La4Zn2N (space group C2/m); r2SCAN; heat of formation -0.6 eV atom⁻¹
scheelite-type lutetium orthoarsenate; r2SCAN; heat of formation -2.6 eV atom⁻¹
CdHgOSe (space group Pca2₁, #29); HSE06; computed band gap 0.2 eV
Mg2Pt3B (space group P4332), no spin; r2SCAN; heat of formation -0.7 eV atom⁻¹
monoclinic rubidium tantalate; r2SCAN; self-trapped electron level depth 1.19 eV; electron self-trapping energy 0.36 eV
NiBaTeO₆ (space group P312, #149), neutral Ni monovacancy (V_Ni); r2SCAN+U; net magnetic moment of the vacancy supercell relative to the pristine supercell 0.00 μ_B
Ir₇NiCo₂₄Sc₁₆(201̄) surface (space group C2/m, #12); r2SCAN; surface energy per unit area 1.9 J/m2
ZrMnP (space group Pnma); r2SCAN (remark: the magnetic order is undecided); magnetic moment 0.7 Bohr magnetons per atom; vs observed: saturation moment per atom 0.6 μB (orthorhombic TiNiSi-type, 2 K, magnetometry)
Rh₄Sc₅Si₁₀ (space group P4/mbm, #127); r2SCAN; bulk modulus 139 GPa
InPd₇ (space group I4/mmm, #139); r2SCAN; bulk modulus 173 GPa
VMg₂BiO₆ (space group Cmcm, #63); a hybrid's calculation of manganese's light (HSE06 ΔSCF on r2SCAN+U's structure, scaled to measurement); photon energy of Mn(II) emission 1.494 eV
Fe₆Nb₇ (space group R3̄m, #166); r2SCAN; volume per atom 15 A^3/atom
TbLiCs₂Cl₆ (space group Fm3̄m, #225); r2SCAN; rigidity modulus 12 GPa; modulus of elasticity 31 GPa
Hf₂Sm₂O₇ pyrochlore; r2SCAN (remark: 4f moments left out); magnetic moment 0.0 Bohr magnetons per atom
Zn₂BaO₃ (space group Cmc2₁, #36); r2SCAN+rVV10; conduction-band effective mass 0.32 m0
rock-salt hafnium(III) nitride(100) surface (space group Fm3̄m, #225), slab: large; r2SCAN; ΔE_O* (r2SCAN) -1.655 eV
tristrontium magnesium disilicate (space group C2/c, #15); HSE06; computed band gap 6.6 eV; vs observed: Sr3MgSi2O8 (monoclinic P21/a, P21/c): band gap 5.96 eV (powder, diffuse reflectance spectroscopy)
Cr₄₇C₄₈S (space group P6̄2m, #189); PBEsol; magnetic moment 0.0 Bohr magnetons per atom
BiTl₂As (space group I4̄2d, #122); r2SCAN+rVV10 (remark: with most of the surface rearranged); elongation of the equilibrium crystal shape 1.1; flatness of the crystal's equilibrium form 1; percentage area of the main crystallographic form in the equilibrium habit 26 %; area-weighted mean surface energy from the Wulff construction 0.37 J/m2; formation energy at a particle size of 5 nm 0.264 eV atom⁻¹; sphericity (Wulff construction) 0.97
MgZn2Te3 (space group Imm2); r2SCAN+rVV10; mass per unit volume 4.99 g cm⁻³; decomposition energy ΔEd (compound minus competing phases) 15 meV/atom; cohesive energy 2.80 eV atom⁻¹
CaCs₂H₄ (space group I4/mmm, #139); r2SCAN+rVV10; rigidity modulus 11 GPa; modulus of elasticity 26 GPa
Sc2Se3 (space group Fddd), Na on Sc's site; the study of a defect (r2SCAN, against HSE06's band edges); defect formation energy at mid-gap under the most favorable growth conditions 0.76 eV; defect formation energy at mid-gap on the lowest-energy site under the most favorable growth conditions 0.76 eV
Zr₂Hf₃Ge₃(101̄2) surface (space group P6₃/mcm, #193); r2SCAN; vacuum work function 3.9 eV
IrSi (space group P213); r2SCAN; volume per atom 13 A^3/atom; vs observed: IrSi (Pnma): volume 13.99 Å³/atom (diffraction)